| Formula | Symmetry | System | Functional | Remark | Result | measured |
|---|---|---|---|---|---|---|
| LuGaO3 | P6_3/mmc | (0001) biaxial strain, ε∥ = +1%, ε⊥ = 0 | PET-OMAD-S (machine-learned potential) | - | energy relative to the unstrained structure 2.856 meV/atom; ⟨σ∥⟩ (tension positive) 3.561 GPa | - |
| MgZn2O3 | P-3m1 | at a pressure of 9 GPa | PBE+D4 | - | static εr 16.4 | - |
| Hf3ZrO8 | I-42m | - | HSE06@PBE | - | theoretical bandgap energy 6.41 eV | - |
| WMo2N3 | C2/m | +1% biaxial strain in the (001) plane | PET-MAD-S 1.6 (machine-learned potential) | - | mean atomic volume 10.1 A^3/atom | - |
| anti-Ruddlesden-Popper Ca4Sb2O | I4/mmm | -0.8% biaxial strain in the (001) plane | CHGNet 0.3.0 (machine-learned potential) | - | energy relative to the unstrained structure 0.623 meV/atom; ⟨σ∥⟩ (tension positive) -0.505 GPa | - |
| In6As5N | P31m | -1.2% (0001) biaxial strain | r²SCAN | - | energy relative to the unstrained structure 3.651 meV/atom; ⟨σ∥⟩ (tension positive) -1.781 GPa | - |
| BaCaSi4 | C222_1 | - | GGA-PBEsol | - | mean atomic volume 23.0 A^3/atom | - |
| BaCoS2 | P4/nmm | - | GGA-PBE | doubtful | mean atomic volume 21.2 A^3/atom | volume = 23.32 Å³/atom (diffraction) |
| Cd6S3Se2Te | Cm | -1% uniaxial strain along [100] | Stillinger-Weber (force field) | - | energy relative to the unstrained structure 0.687 meV/atom; σ (uniaxial, tension positive) -0.829 GPa | - |
| Zr8O13 | R-3 | - | vdW-DF2 | doubtful | electron effective mass m* 0.76 m₀ | - |
| Cd7HgS8 | Cm | -2% (010) biaxial strain | GGA-PBEsol | - | first-shell Hg bond distance (max.) 2.539 Å; (010) out-of-plane strain 2.405 % | - |
| SiO2 | I4/mmm | -3% strain applied along the [100] axis | Vashishta (force field) | - | energy relative to the unstrained structure 2.122 meV/atom; σ (uniaxial, tension positive) -1.020 GPa | - |
| Hg4ZnTe5 | I-4m2 | - | GGA-PBE | - | cell length a 4.641 Å; unit-cell parameter c 32.80 Å; calculated density 7.078 g/cm^3; average nearest-neighbor distance 2.827 Å | - |
| W2SSe3 | P3m1 | (0001) biaxial strain, ε∥ = +1.5%, ε⊥ = 0 | PBE+D3(BJ) | without LO-TO splitting | highest-frequency Γ mode without LO–TO splitting 405 cm⁻¹ | - |
| Zr2TiPtSi4 | Pm | -1% (001) biaxial strain | r²SCAN | doubtful: the average over energy may be far from the value at the Fermi level itself, and can even change the other way | N(E) within ~0.2 eV of EF 0.417 states/eV per atom | - |
| BaB6 | Pm-3m | - | PET-OMAD-S+D3(BJ) (machine-learned potential) | - | mean atomic volume 10.7 A^3/atom | volume = 11.11 Å³/atom (diffraction) |
| CdZnSSe | P3m1 | - | HSE06@PBE | - | theoretical direct band gap 1.546 eV | Cd0.5Zn0.5S0.5Se0.5 (wurtzite, P63mc): band gap = 2.45 eV (film, 300 K, optical transmission) |
| Ni12CdAl3 | P4/mmm | - | PET-OMat-S (machine-learned potential) | - | elastic constant C44 106.5 GPa; polycrystalline Poisson's ratio ν (Hill average) 0.318; speed of sound (longitudinal, polycrystalline) 5.803 km/s; S-wave velocity of the polycrystalline material 3.000 km/s; Debye temperature derived from elastic moduli 440.9 K | - |
| AgCu2Sn | Pmm2 | - | GGA-PBEsol | - | N(E) within ~0.2 eV of EF 0.277 states/eV per atom | - |
| TaNbN2 | P4/mmm | - | SevenNet-l3i5 (machine-learned potential) | - | E_form -0.89 eV atom⁻¹ | - |
| MgCNi3 | Pm-3m | +1.6% uniaxial strain along [001] | AM05 | - | N(E) within ~0.2 eV of EF 0.881 states/eV per atom | - |
| GeSiO4 | Cmmm | +1% (100) biaxial strain | GGA-PBEsol | without LO-TO splitting | highest-frequency Γ mode without LO–TO splitting 853 cm⁻¹ | - |
| LiRhPtBi | F-43m | - | RPBE | - | N(E) within ~0.2 eV of EF 0.882 states/eV per atom; mean Fermi speed 2.873 10⁵ m/s | - |
| Cd3ZnS4 | Cm | -1.2% strain applied along the [100] axis | r²SCAN | - | reciprocal of the direction-averaged inverse hole effective mass 0.452 m₀; energy relative to the unstrained structure 0.718 meV/atom; σ (uniaxial, tension positive) -0.712 GPa | - |